| compound | symmetry | system | functional | remark | result | observed |
|---|---|---|---|---|---|---|
| thorium hexaboride | Pm-3m, No. 221 | -0.8% biaxial strain in the (001) plane | MACE-MPA-0 (machine-learned potential) | without LO-TO splitting | highest Γ-point phonon frequency 1358 cm^-1 | - |
| Cd4HfSnO8 | P2/m, No. 10 | - | MACE-MPA-0 (machine-learned potential) | - | mean atomic volume 13.3 Å³/atom | - |
| lithium metathioborate | P3m1, No. 156 | +2% uniaxial strain along [0001], other dimensions held | DFT-PBEsol | - | hole conductivity effective mass (directional harmonic mean) 0.878 mₑ | - |
| Ni2Al | P-3m1, No. 164 | +4.5% uniaxial strain along [11-20] | DFT (LDA) | - | mean atomic volume 10.9 Å³/atom | - |
| MgCdZn2S4 | P3m1, No. 156 | - | SevenNet-l3i5 (machine-learned potential) | - | mean atomic volume 22.4 Å³/atom | - |
| AgSe | Cccm, No. 66 | - | DFT-PBEsol | - | near-Fermi-level density of states (DOS, window half-width ≈ 0.4 eV) 0.359 states/eV per atom | - |
| TaGe | F-43m, No. 216 | - | DFT (r2SCAN) | without LO-TO splitting | highest Γ-point phonon frequency 246 cm^-1 | - |
| AlGaO3 | R32, No. 155 | - | DFT-PBEsol | - | mean atomic volume 9.1 Å³/atom | - |
| Ba3CaMn4F16 | Cm, No. 8 | - | PBE+U | - | maximum atom-resolved spin moment 4.670 Bohr magnetons | - |
| Cd4HgTe5 | R3m, No. 160 | -1.6% biaxial strain in the (0001) plane | DFT-PBEsol | - | mean atomic volume 33.7 Å³/atom | - |
| Sr3ZrSn2O9 | Pmm2 | - | MACE-MPA-0 (machine-learned potential) | - | mean atomic volume 14.2 Å³/atom | - |
| GeGaSbSe4 | I-4m2, No. 119 | - | DFT (LDA) | - | near-Fermi-level density of states (DOS, window half-width ≈ 0.2 eV) 0.199 states/eV per atom | - |
| MnSbSe2I | C2/m, No. 12 | spins ferromagnetic | DFT (r2SCAN) | - | formation energy -0.64 eV atom⁻¹ | - |
| A-site-ordered spinel CuInCr4S8 | - | - | rSCAN | doubtful: it includes the strain energy of another functional's geometry | formation energy -0.96 eV atom⁻¹ | - |
| AlN | P63/mmc | -0.75% uniaxial strain along [11-20] | DFT-PBEsol | without LO-TO splitting | highest Γ-point phonon frequency 787 cm^-1 | AlN (F-43m): highest zone-centre phonon = 646 cm⁻¹ (film, infrared spectroscopic ellipsometry) |
| ZnSe2 | Pa-3 | on the lattice of CdSe2 | DFT (LDA) | doubtful: a control may not isolate what it is meant to, or may not be quite as described | C11 18.72 GPa; C12 33.23 GPa; C44 31.30 GPa | - |
| GeSi3O8 | C2/m, No. 12 | +2% biaxial strain in the (100) plane, other dimensions held | DFT (LDA) | - | calculated smallest direct gap 3.271 eV | - |
| WAsBr | - | two-dimensional structure | BLYP | doubtful | electron affinity (EA) 4.78 eV | - |
| LiCl | I4/mmm | - | rev-vdW-DF2 | - | mean atomic volume 20.1 Å³/atom | LiCl (Fm-3m): volume = 17.00 Å³/atom (diffraction) |
| ZrTi3O8 | Immm, No. 71 | +2% biaxial strain in the (001) plane | revTPSS | - | hole conductivity effective mass (directional harmonic mean) 2.163 mₑ; strain energy per atom 14.69 meV atom⁻¹; average in-plane normal stress (+ tensile, − compressive) 10.91 GPa | - |
| SrCaO2 | P-6m2, No. 187 | - | DFT-PBE | doubtful: it includes the strain energy of another functional's geometry | formation energy -2.71 eV atom⁻¹ | - |
| AuAg | P-6m2, No. 187 | - | WC | - | formation energy -0.03 eV atom⁻¹ | Ag0.5Au0.5 (alloy, Fm-3m): formation enthalpy = -0.95 kcal/mol (solid solution) |
| WMo3Te8 | Pmm2, No. 25 | +1% biaxial strain in the (010) plane | rev-vdW-DF2 | - | unit cell dimension a 3.581 Å; b-axis lattice constant 14.09 Å; length of lattice vector c 6.203 Å; theoretical density 7.921 g/cm^3; average nearest-neighbor distance ⟨d_NN⟩ 2.741 Å; d_min(Te–first shell) 2.740 Å | - |
| Cd2Zn3S4Se | R3m, No. 160 | -1.2% biaxial strain in the (0001) plane | DFT-PBEsol | - | mean atomic volume 21.6 Å³/atom | - |